Calculated properties

1. cubic Laves phase Ru2La: rVV10 formation enthalpy -0.11 eV per atom
2. barium nickel tungsten oxide (Ba2NiWO6) in Fm-3m: r2SCAN+D4 spin moment per Ni atom 1.68 Bohr magnetons; vs measured: ordered moment = 2.3 μB (perovskite, for Ni, neutron diffraction)
3. C15 Cr2Nb in Fd-3m: MS2 incompressibility 247 GPa; vs measured: bulk modulus = 229.4 GPa (experiment quoted from Chu et al. 1995)
4. Bi4GeTe7 in P-3m1: PBE V/N 35.0 A^3/atom
5. ZnB12O24H10 in P21/c, using the r2SCAN-rVV10 relaxed structure: G0W0@PBE calculated E_gap 9.25 eV
6. titanium sulfide (TiS3) in P21/m, using the r2SCAN-rVV10 relaxed structure: evGW0 calculated minimum vertical gap between the valence and conduction bands 1.32 eV; vs measured: optical gap = 1.0 eV (rounded literature value)
7. kosmochlor (CrNaSi2O6): vdW-DF-cx formation enthalpy -2.55 eV per atom
8. NaOsO3 in Pnma: RPBE a-axis length 5.466 angstrom, unit-cell parameter b 7.704 angstrom, cell parameter along the c axis 5.430 angstrom; vs measured: a = 5.338, b = 5.383, c = 7.582 Å (orthorhombic perovskite, single crystal, Pbnm setting, single-crystal XRD, on the paper's own axes)